- orthorhombic CdSiO3 (cadmium metasilicate) (Pmn21, #31): DFT-PBE average volume per atom 16.3 Å³/atom; vs expt.: CdSiO3 (P21/c): volume 12.62 Å³/atom (293 K, diffraction)
- SnPbGe2 (Pmm2), -2.4% biaxial strain in the (100) plane: DFT-r2SCAN average volume per atom 29.5 Å³/atom
- cubic HfCo2 (Fd-3m, #227): MACE-MPA-0 (machine-learned potential) average volume per atom 13.6 Å³/atom; vs expt.: volume 13.68 Å³/atom (diffraction)
- Sn2CGe (P3m1), +2% uniaxial strain along [0001]: DFT-PBE average volume per atom 23.0 Å³/atom
- trigonal VNb3S4Se4 (P-3m1, #164), +2% biaxial strain parallel to (0001): PBE+D3(BJ) average volume per atom 19.5 Å³/atom
- tetragonal ZrVN2 (P4/mmm, #123): DFT-r2SCAN (remark: doubtful) average volume per atom 10.9 Å³/atom
- B2 TiZn (Pm-3m): DFT-PBEsol average volume per atom 14.9 Å³/atom
- hexagonal In2GaAlS6 (P-6m2, #187): PET-OMAD-S (machine-learned potential) average volume per atom 20.7 Å³/atom
- Cr2OTeI2 (Pmm2): r2SCAN+rVV10 average volume per atom 25.5 Å³/atom
- cubic PtAg3 (Pm-3m, #221): PET-OMat-S (machine-learned potential) average volume per atom 17.0 Å³/atom
- Sr4Mg3FeF16 (Cm): PBE+U average volume per atom 14.2 Å³/atom
- trigonal CdZn2S3 (P3m1, #156), +0.8% biaxial strain parallel to (0001): PET-OMat-S (machine-learned potential) average volume per atom 22.4 Å³/atom
- orthorhombic WTa2 (Fmmm, #69): SevenNet-0 (machine-learned potential) average volume per atom 17.6 Å³/atom
- Ca4SbI5 (I4/mmm): PBE+D3(BJ) average volume per atom 40.4 Å³/atom
- tetragonal Ni2HgSi (P4/mmm, #123), at a pressure of 12 GPa: DFT-PBE average volume per atom 12.6 Å³/atom
- trigonal TiSi2C3 (P3m1, #156), -2.25% biaxial strain parallel to (0001): DFT (LDA) average volume per atom 10.6 Å³/atom